compound; space group; system; theory; theoretical band gap [eV]; experiment
Mg2H2O3; P-3m1; -; LDA; 4.25; -
AgCuCdSnSe3S; P1, No. 1; -; sX-LDA; 0.67; -
K2MgSiS4; I-42m, No. 121; -; DD-PBE0; 5.59; -
NiIn2; I4/mcm, No. 140; -; r2SCAN+rVV10; 0.00; -
Sr2CN2BrI; Cm; -; DD-r2SCANH; 6.46; -
Zn6SeSTe4; I222; -1.6% biaxial strain in the (010) plane; HSE06; 1.20; -
LaHCl2; R3m; -; r2SCAN+D3(BJ); 4.67; -
NbW2RuN4; P3m1, No. 156; -; SOGGA; 0.00; -
Fe2Al3Ga; C2; -; HSE06; 0.69; -
B2 RuAl; Pm-3m, No. 221; under uniaxial strain of -1.2% in the [001] direction; HSE06; 0.00; unstrained RuAl (Pm-3m): band gap = 0 eV (metallic, no gap)
Li2MgTiSe4; P2/m, No. 10; -; HLE16; 0.17; -
MgAgAs-type ScAuSn; -; -; TASK; 0.35; -
ZrCuSn; P63mc, No. 186; +1% (0001) biaxial strain; SCAN; 0.00; -
In5Ga2As3Sb4; R3m, No. 160; -; HSE06; 0.00; -
Sc6YGaO12; R-3, No. 148; -; HSE06; 6.10; -
PbMg2ZnSe4; Pm, No. 6; -; PBEsol; 0.89; -
Al7P3As4; R3m, No. 160; with the lattice vectors of Ga7P3As4; HSE06; 1.92; -
Ca3Cd2Cu2As4; P-3m1, No. 164; with the lattice vectors of Ca3Mg2Cu2As4; LDA; 0.16; -
CaRhP; P63/mmc; -; HSE06; 0.00; -
Cd2Al; Cmmm; -; vdW-DF-C09; 0.00; -
Ca3PIBr2; P4/mmm; -; PBEsol; 1.29; -
YIn2Al; P4/mmm, No. 123; -; optB88-vdW; 0.00; -
HgTl2ClF; I-4m2, No. 119; -; HSE06; 2.42; -
SrCaHf3O8; Cm, No. 8; -; LDA; 4.02; -
KAlSi; P-6m2, No. 187; -; LDA; 0.22; -
GeO2; Ima2; +2% uniaxial strain along [100], other dimensions held; TASK; 5.50; unstrained GeO2 (amorphous): optical gap = 5.6 eV (absorption edge, fused glass)
Y3Sc2GaN6; Cmmm, No. 65; with the lattice vectors of Y3Sc2InN6; SG4; 0.24; -
Sc2GeS4; R-3m; -; HSE06+D3(BJ); 0.00; -
AlBN2; R3m, No. 160; under an applied pressure of 3 GPa; PBEsol; 3.02; -
Y2O2Se; P-3m1, No. 164; under uniaxial strain of -3% in the [11-20] direction; WC; 1.86; -
YPSe4; P-1, No. 2; under an applied pressure of 1.5 GPa; HSE06+D3; 1.96; -
Ti3Ir2CuGa2Al; Amm2, No. 38; -; r2SCAN; 0.00; -